Na2Sn3GeTe6 (C2/m) / SOGGA / DOS within ~0.4 eV of E_F: 0.401 states/eV per atom
Ir₂FeNb (P4/mmm) / DFT-r2SCAN / DOS within ~0.2 eV of E_F: 0.679 states/eV per atom / ⟨v_F⟩: 3.925 10⁵ m/s / spin polarization near the Fermi level: -31.72 % / highest spin magnetic moment among all atomic sites: 2.812 μB
Pd₅VTe (P4/mmm), +0.75% uniaxial strain along [001] / DFT-PBEsol / lattice parameter along the a axis: 3.869 angstrom / lattice constant c: 7.681 angstrom / density: 10.27 g/cm3 / mean nearest-neighbour distance: 2.722 angstrom / distance from vanadium to the closest atom in its first coordination shell: 2.721 angstrom / longest center-to-vertex distance in the V coordination polyhedron: 2.736 angstrom
In₆IrO₁₂ (R-3), +1% uniaxial strain along [0001] / MACE-MPA-0+D3(BJ) (machine-learned potential) / energy relative to the unstrained structure: 0.574 meV/atom / uniaxial stress σ (positive in tension): 1.465 GPa
NpP (P-6m2) / DFT-r2SCAN / theoretical energy band gap: 0.00 eV
Bi₃ScSb₂Te₉ (P3m1), +0.5% uniaxial strain along [11-20] / HSE06+D3 / theoretical energy band gap: 0.64 eV
Ga₂La₄O (I4/mmm) / DFT-HSE06 / volume: 27.9 Å³ per atom
MnCoFe (Pnma) / DFT-HSE06 / DOS within ~0.4 eV of E_F: 0.622 states/eV per atom
Ba3Hf2S7 (I4/mmm) / DFT-HSE06 / lattice parameter along the a axis: 4.958 angstrom / lattice constant c: 25.54 angstrom / density: 5.255 g/cm3 / mean nearest-neighbour distance: 2.675 angstrom / distance from barium to the closest atom in its first coordination shell: 3.106 angstrom / longest center-to-vertex distance in the Ba coordination polyhedron: 3.529 angstrom
magnesium telluride (P4₂/mnm), +1% uniaxial strain along [100], other dimensions held / r²SCAN+SOC / theoretical smallest direct gap: 2.849 eV; vs experiment: unstrained MgTe (F-43m): band gap = 3.5 eV (quoted in the Experimental column of Table 1)
La4RhAg3 (Pmm2), -2.25% biaxial strain in the (100) plane / DFT-HSE06 / volume: 27.6 Å³ per atom
AgCo₈ (I4/mmm) / PET-OMat-S (machine-learned potential) / volume: 11.8 Å³ per atom